Calculated properties

At the LAK level, TaNb₂N₃ (space group C2/m) (under an applied pressure of 15 GPa) shows a density of states within about 0.4 eV of the Fermi level of 0.354 states/eV per atom.
According to PBE, a sheet of chromium diselenide (uniaxial strain of +4% in the sheet plane, transverse to the shortest primitive vector, no Poisson relaxation) has a work function of 5.64 eV.
According to SevenNet-l3i5+D3(BJ) (machine-learned potential), ZrSi₅N₈ (space group R3̄m) has an energy of formation of -1.04 eV per atom.
According to r2SCAN, a sheet of CoCrS₂Br₂ has a net moment of 0.50 μB per atom.
According to PET-MAD-S 1.6 (machine-learned potential), Cs2HgGeBr6 (space group P4/mmm) has a volume of 34.6 Å³ per atom.
At the PET-OMat-S (machine-learned potential) level, Li₈HfO₆ (space group R3̄) (biaxially strained by +1% in the (0001) plane) shows a volume of 9.1 Å³ per atom.
According to PBE, ZrMo₂N₃ (space group P6₃22) (biaxially strained by -2.4% in the (112̄0) plane) has a density of states within about 0.4 eV of the Fermi level of 0.398 states/eV per atom.
According to PET-OMat-S (machine-learned potential), Ti2AgAl (space group P4/mmm) (remark: without LO-TO splitting) has a top optical phonon of 319 cm⁻¹.
According to PBE, NbAlC₂ (space group P4/mmm) (at the lattice parameters of HfAlC₂) has a density of states within about 0.2 eV of the Fermi level of 0.290 states/eV per atom and a mean Fermi velocity of 4.443 10⁵ m/s.
According to PBEsol, Zn2NCl (space group P-4m2) has a volume of 17.0 Å³ per atom.
At the PBEsol level, GeFe₂O₄ (space group I4̄2m) (remark: not the ground state) shows a density of states within about 0.2 eV of the Fermi level of 0.697 states/eV per atom, a spin polarisation near the Fermi level of -99.44 % and a largest spin moment on one atom of 3.574 μB. When GeFe2O4 (Fd-3m) is measured, the ordered moment is 4.05 μB (for Fe, 1.8 K, neutron powder diffraction).
At the GFN1-xTB (tight binding) level, CoNi₃Si₈ (space group C2/m) (biaxially strained by -1% in the (100) plane) shows a volume of 14.4 Å³ per atom.
At the LDA level, ordered GeS₀.₂₅Se₀.₅Te₀.₂₅ (space group Pm) shows a hole mass (harmonic mean over directions) of 0.514 m_e.
At the PBE+D3(BJ) level, ordered W₀.₅Mo₀.₅S₂ (space group P6̄m2) (biaxially strained by -2% in the (0001) plane) shows a lowest optical phonon at the zone centre (negative if imaginary) of 34.62 cm⁻¹ and a mean electronic relative permittivity of 12.06.
According to PBEsol, NiFe (space group R-3m) has a net moment of 1.55 μB per atom. Experimentally, Fe0.5Ni0.5 (alloy, Fm-3m) has a saturation moment per atom of 1.56 μB (single crystal, 300 K, disordered, volume magnetization).
According to BLYP, Tl₃As₅O₉ (space group P31m) (remark: doubtful) has a hole mass (harmonic mean over directions) of 2.224 m_e.
According to PBE, Co₄NiSi₁₀ (space group R3̄m) (biaxially strained by -3% in the (101̄0) plane) has a theoretical band gap of 0.00 eV.
According to LDA, PtCu₃ (space group Pm3̄m) has a lowest optical phonon at the zone centre (negative if imaginary) of 149.7 cm⁻¹.
According to SCAN, chromium monosilicide (space group P6₃/mmc) has a density of states within about 0.2 eV of the Fermi level of 0.311 states/eV per atom, a mean Fermi velocity of 2.658 10⁵ m/s, a spin polarisation near the Fermi level of 54.19 % and a largest spin moment on one atom of 2.346 μB.
According to PBEsol, Ga2AlN3 (space group P3m1) (-1.5% biaxial strain in the (0001) plane, other dimensions held) has a hole mass (harmonic mean over directions) of 0.613 m_e, an energy relative to the unstrained cell of 8.040 meV/atom and a mean in-plane stress, positive in tension of -7.810 GPa.
At the PBEsol level, hcp Ni (space group P63/mmc) shows a net moment of 0.58 μB per atom. In the lab, Ni (Fm-3m) shows a saturation moment per atom of 0.6 μB (bulk).
At the HSE06@PBE level, SnPtS₄ (space group P2/m) (under an applied pressure of 4 GPa) shows a theoretical smallest direct gap of 0.946 eV.
At the PBEsol level, KLiTe (space group P4/nmm) (remark: without LO-TO splitting) shows a top optical phonon of 334 cm⁻¹.
According to PBEsol, ZrSi₃C₄ (space group P3m1) has an energy of formation of -0.08 eV per atom.
According to r2SCAN, Na₂InSn (space group F4̄3m) has a density of states within about 0.2 eV of the Fermi level of 0.597 states/eV per atom and a mean Fermi velocity of 6.440 10⁵ m/s.
According to PBEsol, CSi₇ (space group R3) has a lattice constant a of 8.752 Å, a lattice constant c of 5.629 Å, a density of 2.783 g/cm³, a mean distance to the nearest neighbour of 2.078 Å, a shortest distance from C to its first shell of neighbours of 1.904 Å and a longest distance from C to its first shell of neighbours of 1.981 Å.
According to r2SCAN, TaW2MoC4 (space group Amm2) (on the lattice of TaW2MoN4) has a density of states within about 0.2 eV of the Fermi level of 0.336 states/eV per atom.
According to EAM (force field), fcc titanium (+3% biaxial strain parallel to (110), zero out-of-plane strain) has an energy relative to the unstrained cell of 24.75 meV/atom and a mean in-plane stress, positive in tension of 7.044 GPa.
At the MACE-MPA-0 (machine-learned potential) level, ZnTiCo₆C₂ (space group P4/mmm) shows a shear modulus (Hill average) of 91.14 GPa, a Young's modulus (Hill average) of 239.2 GPa, an elastic constant C11 of 400.5 GPa, an elastic constant C12 of 122.3 GPa, an elastic constant C13 of 121.8 GPa and an elastic constant C33 of 380.1 GPa.
According to PBEsol, iron germanium sulfide (space group Fd3̄m) has a volume of 15.9 Å³ per atom.
At the PBEsol level, Ti₆CN₅ (space group P2/m) (biaxially strained by +1.6% in the (001) plane) shows a density of states within about 0.4 eV of the Fermi level of 0.388 states/eV per atom, an energy relative to the unstrained cell of 8.618 meV/atom and a mean in-plane stress, positive in tension of 9.033 GPa.
At the r2SCAN+D3(BJ) level, ordered Cd₀.₅Mg₀.₅SnO₂ (space group Pmm2) (under an applied pressure of 6 GPa) shows a volume of 14.6 Å³ per atom.